First-principles data

When Ruddlesden-Popper Sr₂ZrO₄ ((001) in-plane biaxial strain of +0.8%) is calculated with HSE06@PBE, the computed minimum direct band gap is 5.253 eV.

When HfTiV2O8 (C222) is calculated with DFT-PBEsol, the first-shell Hf bond distance (max.) is 2.109 Å.

When ordered Ge₀.₂₅Si₀.₇₅ (Cm, #8) (under uniaxial strain of -2% in the [001] direction) is calculated with GFN1-xTB (tight binding), the strain energy per atom is 2.729 meV/atom and the uniaxial stress (tension positive) is -1.793 GPa.

We ran DFT-PBE on YScN₂ (P4/mmm, #123) (under uniaxial strain of -0.8% in the [110] direction) and found that its mean lateral strain ε_lat is 0.171 %.

We ran DFT-PBE on Ba3SrSi8 (Cmmm) and found that its electronic DOS in a window of about ±0.4 eV centered on the Fermi energy is 0.485 states/eV per atom.

When Fe₇Co (Immm, #71) ((001) in-plane biaxial strain of +1%) is calculated with DFT-PBEsol, the electronic DOS in a window of about ±0.2 eV centered on the Fermi energy is 0.832 states/eV per atom, the spin polarization P close to the Fermi level is 33.70 %, the maximum local spin moment is 2.503 μB, the strain energy per atom is 2.619 meV/atom and the mean in-plane stress σ_∥ (positive = tensile) is 3.744 GPa.

When MgCdZn2O4 (P3m1) (-1% biaxial strain in the (11-20) plane) is calculated with DFT-PBEsol, the hole conductivity effective mass (directional harmonic mean) is 0.620 m0, the strain energy per atom is 1.393 meV/atom and the mean in-plane stress σ_∥ (positive = tensile) is -1.557 GPa.

We ran LAK on MgOsO₃ (R3̄, #148) and found that its electronic DOS in a window of about ±0.2 eV centered on the Fermi energy is 0.568 states/eV per atom.

When ordered Sn₀.₅Ge₀.₅Se₂ (Cmmm, #65) is calculated with MACE-MPA-0 (machine-learned potential), the average volume per atom is 26.3 Å^3/atom.

When Al₃PAs₂ (Imm2, #44) (under uniaxial strain of -0.5% in the [010] direction) is calculated with DFT-PBEsol, the first-shell P bond distance (max.) is 2.390 Å and the mean lateral strain ε_lat is 0.131 %.

When Ga4TeSe3 (P3m1) (-2.25% uniaxial strain along [1-100]) is calculated with PBE+D3(BJ), the strain energy per atom is 3.575 meV/atom and the uniaxial stress (tension positive) is -1.857 GPa.

Experimentally, YSb (Fm-3m) has a volume of 29.28 Å³/atom (diffraction). When rock-salt yttrium monoantimonide is calculated with RPBE, the average volume per atom is 30.6 Å^3/atom.

We ran MACE-MPA-0 (machine-learned potential) on MnFeCo₃Ni₃ (P4mm, #99) and found that its elastic stiffness c44 is 122.9 GPa, its Poisson's ratio (Voigt–Reuss–Hill average) is 0.285, its v_L (polycrystal) is 5.719 km/s, its S-wave velocity of the polycrystalline material is 3.136 km/s and its Debye temperature derived from elastic moduli is 464.1 K.

When ordered Sn₀.₅Si₁.₅GeC (Pmm2, #25) (under uniaxial strain of -1.5% in the [010] direction) is calculated with DFT (LDA), the electronic DOS in a window of about ±0.2 eV centered on the Fermi energy is 0.247 states/eV per atom.

We ran DFT-PBEsol on Ba₂ScTaO₆ (P4/mmm, #123) (remark: doubtful) and found that its electron band mass is 0.43 m0.

We ran DFT-PBE on SrLaFe₂O₆ (P4/mmm, #123) (ferromagnetic (001) planes stacked antiferromagnetically) and found that its net spin moment is 0.00 Bohr magnetons per atom.